First-principles data

Task: estimate the rev-vdW-DF2 result for monoclinic RbAuH2S2 (space group Pm).
Answer: computed E_gap 0.97 eV

Task: estimate the LDA result for L12 TaRh3.
Answer: computed E_gap 0.00 eV

Q: What does r²SCAN give for NaMoTl2F6 (space group Fm-3m)?
A: The computed E_gap is 1.77 eV.

Task: estimate the r2SCAN+D3(BJ) result for Hf2SnS5Te (space group P3m1) (+4.5% biaxial strain in the (0001) plane).
Answer: computed E_gap 0.00 eV

Q: What does HSE06+D3 give for orthorhombic GeH3Cl (space group Cmc2_1) ((001) in-plane biaxial strain of -2%)?
A: The computed E_gap is 6.16 eV.

Task: estimate the HSE result for trigonal ScAl6GaP8 (space group P3m1).
Answer: computed E_gap 1.88 eV

Task: estimate the r²SCAN result for trigonal Ba3OS2 (space group P-3m1) (ordering with P3m1 symmetry, 33% of pairs unlike).
Answer: computed E_gap 2.47 eV

Q: What does HISS+SOC give for tetragonal CaTaNO2 (space group P4mm)?
A: The computed E_gap is 3.97 eV.
In the lab, CaTaNO2 (perovskite, Pnma) shows a band gap of 2.4 eV.

Q: What does HSE give for orthorhombic AgAlTe2 (space group Pna2_1)?
A: The computed E_gap is 2.19 eV.
As measured, AgAlTe2 (I-42d) has a band gap of 2.3 eV.

Q: What does r2SCAN+SOC give for cubic LuPo (space group Fm-3m)?
A: The computed E_gap is 0.00 eV.

Task: estimate the GW (G₀W₀@PBEsol) result for hexagonal WSe2 (space group P-6m2) (at p = 2 GPa).
Answer: computed E_gap 1.59 eV
Experimentally, WSe2 (P-6m2) has an optical gap of 1.74 eV (film, 1 layer, 0 K, photoluminescence of the neutral exciton).

Q: What does HSE give for rhombohedral GeSi6C (space group R3m)?
A: The computed E_gap is 0.00 eV.